Formula  Space group  System  Theory  Remark  Result  lab value
antifluorite K2S  -  pressure: 6 GPa  HSE06@PBE  -  calculated minimum vertical band gap 4.418 eV  -
NaNCS  R3m  -  PBE0  -  calculated band gap 5.65 eV  -
ordered In0.5Al0.5P  P-4m2  uniaxial strain ε = -0.8% along [110]  PBEsol on HSE06 bands + SOC  -  mean mobility of electrons over crystal directions at 300 K 339.7 cm²/(V s); μ_n (∥ stress, 300 K) 182.2 cm²/(V s); average μ_e perpendicular to the stress direction at T = 300 K 418.5 cm²/(V s); Tr(μ_h)/3 at T = 300 K 213.3 cm²/(V s); hole mobility parallel to the applied stress at 300 K 245.9 cm²/(V s); average hole mobility perpendicular to the stress at 300 K 197.0 cm²/(V s)  In0.5Al0.5P (alloy, F-43m): electron mobility = 400 cm²/(V s) (1e+17 carriers per cm³, 300 K, n-type, Se-doped)
hcp Zn  -  (0001) plane strained biaxially by -2.4%  PBEsol+D3(BJ)  doubtful  ⟨v_F⟩ 13.94 10⁵ m/s; strain energy 14.04 meV per atom  -
zinc-blende InSb  F-43m  -  DFT (PBEsol)  -  arithmetic mean of the Voigt and Reuss shear moduli 19.81 GPa; modulus of elasticity (Hill average) 51.44 GPa; elastic stiffness coefficient c11 60.28 GPa; elastic stiffness coefficient c12 33.75 GPa; elastic stiffness coefficient c44 25.91 GPa; maximum phonon frequency at Γ (simulation cell) 171.2 cm⁻¹  shear modulus = 22.1 GPa (isotropic average of measured elastic constants), Young's modulus = 61.9 GPa (zincblende, isotropic polycrystal average), C11 = 66.69 GPa (300 K, ultrasound), C12 = 35.8 GPa (zincblende), C44 = 30.2 GPa (single crystal, 300 K)
cubic BAs  F-43m  +0.75% biaxial strain in the (001) plane  PBE+D3  -  atomic volume 13.9 A^3/atom  unstrained BAs (F-43m): volume = 13.63 Å³/atom (diffraction)
ordered Li2Se0.25S0.75  Pm-3m  -  HSE06+D3(BJ)  doubtful: it includes the strain energy of another functional's geometry  alloy formation enthalpy from the Fm-3m parent compounds Li2S and Li2Se 5.265 meV per atom  -
pyrite-type OsS2  Pa-3  -  DFT (PBEsol)  without LO-TO splitting  highest optical phonon frequency at Γ 467 cm⁻¹  -
Ca2Bi  I4/mmm  -  DFT (PBEsol)  -  calculated band gap 0.00 eV  -
Al3InP4  P-43m  -  DFT (PBEsol)  -  ρ_calc 3.083 g/cm³; avg. NN distance r_NN 2.393 Å; lattice parameter a 5.563 Å; average distance d_avg from In to the 4 nearest atoms 2.512 Å; average distance d_avg from Al to the 4 nearest atoms 2.376 Å  -
Au5Pd  R32  -  DFT (PBEsol)  -  atomic volume 16.6 A^3/atom  -
YGaN2  P-4m2  (001) plane strained biaxially by -1%  PET-OMAD-S (machine-learned potential)  -  strain energy 1.782 meV per atom; mean in-plane normal stress in the tension-positive convention -1.786 GPa  -
AlBP2  P-4m2  (110) plane strained biaxially by -2.25%  DFT (PBE)  -  lowest Γ-point phonon frequency excluding acoustic modes (imaginary reported as negative) 181.9 cm⁻¹  -
NbMo  P4/nmm  4/4 superlattice  vdW-DF2  -  atomic volume 17.9 A^3/atom  -
ordered Sc0.5Al0.5N  R-3m  -  PET-OMAD-S (machine-learned potential)  -  arithmetic mean of the Voigt and Reuss shear moduli 147.5 GPa; modulus of elasticity (Hill average) 363.3 GPa; elastic stiffness coefficient c11 449.0 GPa; elastic stiffness coefficient c12 127.2 GPa; elastic stiffness coefficient c13 97.33 GPa; elastic stiffness coefficient c33 488.4 GPa  -
zinc-blende BeTe  -  -  HSE06@PBE  -  calculated band gap 2.57 eV  band gap = 2.8 eV (indirect)